{"compound": "MgZn₂O₃", "space_group": "C222₁, orthorhombic", "method": "LMBJ", "calculated widest gap in the density of states around EF [eV]": 3.505, "calculated energy gap between occupied and unoccupied states [eV]": 3.505, "experiment": "MgZn2O3 (alloy, P63mc): band gap 3.99 eV (film, optical transmission)"}
{"compound": "Nb₂Pd", "space_group": "Fmmm, orthorhombic", "system": "(100) surface, 3.6 Å slab", "method": "mBEEF", "E_vac − EF [eV]": 3.9}
{"compound": "Yb₄Bi₃", "space_group": "I-43d, cubic", "method": "HLE17", "average DOS within approximately ±0.4 eV of the Fermi level [states/eV per atom]": 0.629}
{"compound": "AsPTe₃", "space_group": "C2/m, monoclinic", "method": "vdW-DF3-opt1", "E_f [eV/atom]": 0.1}
{"compound": "In₃PAs₂", "space_group": "I-4m2, tetragonal", "method": "DFT (PBEsol)", "volume per atom [Å³ per atom]": 27}
{"compound": "TaNbCo₅Ni", "space_group": "P4/mmm, tetragonal", "system": "copper-on-cobalt substitution (Cu_Co) (next to 8 Co and 4 Nb), substituted fraction x = 1/20", "method": "DFT (r2SCAN)", "remark": "doubtful: the cells may be in different spin or electronic states, so their differences needn't come from the stated change", "substitutional energy [eV]": -0.9}
{"compound": "Na3LaCl6", "space_group": "R-3", "system": "(11-20) surface, 3.5 Å film", "method": "HISS", "calculated band gap [eV]": 6.3}
{"compound": "HfIn₂", "space_group": "I4₁/amd, tetragonal", "method": "SevenNet-l3i5 (machine-learned potential)", "modulus of rigidity (Hill average) [GPa]": 19.06, "Hill-averaged Young's modulus [GPa]": 53.21, "elastic tensor component C11 [GPa]": 101.3, "elastic tensor component C12 [GPa]": 79.16, "elastic tensor component C13 [GPa]": 77.64, "elastic tensor component C33 [GPa]": 96.47}
{"compound": "ScSH", "space_group": "P-6m2, hexagonal", "system": "zirconium-on-scandium substitution (Zr_Sc), substituted fraction x = 1/8", "method": "rSCAN", "calculated widest gap in the density of states around EF [eV]": 1.277, "calculated energy gap between occupied and unoccupied states [eV]": 0.000}
{"compound": "TiPd3Zn2", "space_group": "P4/mmm", "system": "(110) surface, 8.1 Å film", "method": "DFT (PBEsol)", "E_vac − EF [eV]": 4.5}
{"compound": "LaInAl", "space_group": "P31m, trigonal", "system": "neutral vacant indium site (Va_In), calculated in a cell of 27 atoms", "method": "DFT (r2SCAN)", "average DOS within approximately ±0.4 eV of the Fermi level [states/eV per atom]": 0.594}
{"compound": "BaFeTeO6", "space_group": "P312", "system": "(11-20) surface, 5.1 Å film", "method": "DFT (r2SCAN)", "ionization energy [eV]": 6.9}